Computed values

PBEsol+D3 gives monoclinic CaAuO₂ [C2/m, monoclinic] a volume of 14 Å³ per atom. PET-OMAD-S (machine-learned potential) predicts that tetragonal Ta₃Ru [P4/mmm, tetragonal] has a volume of 17 Å³ per atom. SevenNet-l3i5 (machine-learned potential) predicts that hexagonal SrPt₂Au₃ [P6/mmm, hexagonal] has a shear modulus (Hill average) of 38.80 GPa, a Young's modulus (Hill average) of 105.3 GPa, an elastic constant C11 of 150.1 GPa, an elastic constant C12 of 88.68 GPa, an elastic constant C13 of 108.1 GPa and an elastic constant C33 of 235.9 GPa. GGA-PBEsol predicts that SnGeO4 [Pmn21] (remark: without LO-TO splitting) has a top optical phonon of 775 cm⁻¹. HSE predicts that tetragonal Hf₄AgCu [P4/mmm, tetragonal] has a lowest optical phonon at the zone centre (negative if imaginary) of 55.55 cm⁻¹. r²SCAN predicts that tetragonal Mg₄Nb₂Pd₃Au₃ [I4/mmm, tetragonal] has a density of states within about 0.4 eV of the Fermi level of 0.497 states/eV per atom and a highest zone-centre vibration of the computed cell of 327.5 cm⁻¹. PET-OMat-S (machine-learned potential) gives tetragonal V₅Cr [P4/mmm, tetragonal] a lowest optical phonon at the zone centre (negative if imaginary) of 46.53 cm⁻¹. GGA-PBEsol gives Cd3Hg3Se2Te4 [Cm] (+2.4% uniaxial strain along [010], other dimensions held) a lowest optical phonon at the zone centre (negative if imaginary) of 21.22 cm⁻¹. BEEF-vdW predicts that KCl2 [C2/m] has an energy of formation of -1.5 eV per atom. PBEsol+U predicts that tetragonal Zr₂Co₂BiSb [P-4m2, tetragonal] (superlattice period 2 + 2) has a volume of 18 Å³ per atom. r²SCAN predicts that triclinic ordered ZnGe₀.₅Si₀.₅Sb₀.₅As₁.₅ [P1, triclinic] has a mean electron mass of 0.16 electron masses. GGA-PBEsol gives rhombohedral ordered AlP₀.₅As₀.₅ [R-3m, rhombohedral] (biaxially strained by +1.6% in the (0001) plane) a density of states within about 0.2 eV of the Fermi level of 0.340 states/eV per atom, an energy relative to the unstrained cell of 3.662 meV/atom and a mean in-plane stress, positive in tension of 2.129 GPa. optB88-vdW gives tetragonal Fe₂CoGe [P4/mmm, tetragonal] (biaxially strained by +0.5% in the (100) plane) a net moment of 1.3 μB per atom. As measured, unstrained Fe2CoGe (F-43m) has a saturation moment per atom of 1.25 μB (polycrystal, 5 K, SQUID magnetometry at 5 T). rVV10 predicts that monoclinic ordered AlSb₀.₆As₀.₄ [Cm, monoclinic] (under biaxial strain of +2.25% in the (001) plane, other dimensions fixed) has a theoretical smallest direct gap of 0.941 eV. DFT-LDA predicts that monoclinic TiSn₂Se₆ [C2/m, monoclinic] has a volume of 23 Å³ per atom. r²SCAN predicts that cubic HfCu₃S₄ [P-43m, cubic] (remark: without LO-TO splitting) has a top optical phonon of 386 cm⁻¹. HSE predicts that orthorhombic ordered Mg₀.₅Zn₀.₅S₀.₇₅Te₀.₂₅ [Amm2, orthorhombic] (at p = 1 GPa) (remark: without LO-TO splitting) has a top optical phonon of 391 cm⁻¹. GGA-PBEsol predicts that rhombohedral Cd₂InSbO₆ [R3, rhombohedral] has a volume of 13 Å³ per atom. GGA-PBEsol gives NaBa2AgBr6 [R3] a volume of 33 Å³ per atom. HSE06+D3 gives TeSe2 [C2] (-3% uniaxial strain along [010]) a lowest optical phonon at the zone centre (negative if imaginary) of 99.43 cm⁻¹. GGA-PBEsol gives SrPdF6 [Fm-3m] a bulk modulus of 51 GPa. HSE predicts that Rb2TeCl2Br4 [I4/m] (remark: without LO-TO splitting) has a top optical phonon of 264 cm⁻¹. r²SCAN predicts that tetragonal Pb₂C [I-4m2, tetragonal] has a lattice constant a of 3.666 Å, a lattice constant c of 22.31 Å, a density of 9.447 g/cm³ and a mean distance to the nearest neighbour of 2.470 Å. HSE gives monoclinic Zr₂GaN [Cm, monoclinic] a density of states within about 0.4 eV of the Fermi level of 0.309 states/eV per atom.